First-principles data

Task: estimate the r²SCAN result for Th4C3 in Pm-3m.
Answer: volume 21.5 Å³/atom

Task: estimate the r2SCAN+D4 result for yttrium(III) chloride (YCl3) in P63/m, no. 176.
Answer: volume 23.8 Å³/atom
Measurements on YCl3 (C2/m) find a volume of 31.05 Å³/atom (diffraction).

Task: estimate the r²SCAN result for CoNi8Y3 in R-3m, no. 166.
Answer: volume 14.2 Å³/atom

Task: estimate the r²SCAN result for CuLi6N3 in P2/c, no. 13.
Answer: volume 12.4 Å³/atom

Task: estimate the r2SCAN+D4 result for RhSbSe in P213.
Answer: volume 19.9 Å³/atom

Task: estimate the PBE result for FeLa2MgO6 in I4/m, no. 87.
Answer: volume 11.7 Å³/atom

Task: estimate the HSEsol result for K2Li2S4Ti in P42/mcm, no. 132.
Answer: volume 23.5 Å³/atom

Q: What does r2SCANh give for strontium cobalt tungstate (Sr2CoWO6) in P21/c, no. 14?
A: The volume is 12.3 Å³/atom.
In experiments on it, the volume is 12.39 Å³/atom (diffraction).

Q: What does r²SCAN give for HgMnTe in P4/nmm, no. 129?
A: The volume is 30.9 Å³/atom.

Task: estimate the PBE result for AsNiSc in Pnma, no. 62.
Answer: volume 15.4 Å³/atom

Q: What does r2SCAN+U give for Cl6MoRb in Cm, no. 8?
A: The volume is 31.1 Å³/atom.

Task: estimate the r²SCAN result for SrMgPH in P4/nmm.
Answer: volume 19.6 Å³/atom

Q: What does r²SCAN give for Cu3AsS4 in Pmn21?
A: The volume is 18.1 Å³/atom.
In experiments on Cu3AsS4 (Pmn21), the volume is 18.27 Å³/atom (diffraction).

Task: estimate the r2SCAN+rVV10 result for AsMnNa in P4/nmm, no. 129.
Answer: volume 20.2 Å³/atom
In the lab, AsMnNa (P4/nmm) shows a volume of 20.87 Å³/atom (diffraction).

Q: What does r²SCAN give for IrLiRa in P63/mmc, no. 194?
A: The volume is 24.7 Å³/atom.

Task: estimate the r²SCAN result for YAlC4 in I41/amd.
Answer: volume 12.6 Å³/atom

Q: What does r2SCAN+U give for Li2WCl6 in P-1?
A: The volume is 23.8 Å³/atom.

Task: estimate the r²SCAN result for Bi2InPb in P-6m2, no. 187.
Answer: volume 34.3 Å³/atom

Q: What does PBE give for Al3I4K3S4 in C2, no. 5?
A: The volume is 45.2 Å³/atom.

Task: estimate the r²SCAN result for Ni7Ti6 in R-3m, no. 166.
Answer: volume 13.0 Å³/atom

Q: What does r2SCAN+rVV10 give for Pb4SbS5 in R-3m?
A: The volume is 25.6 Å³/atom.

Task: estimate the r2SCAN+U result for Co2Cs3Fe2O8 in P1, no. 1.
Answer: volume 19.0 Å³/atom

Task: estimate the r²SCAN result for MgNi3 in I4/mmm.
Answer: volume 11.8 Å³/atom

Q: What does r²SCAN give for IrPV in Pnma, no. 62?
A: The volume is 13.5 Å³/atom.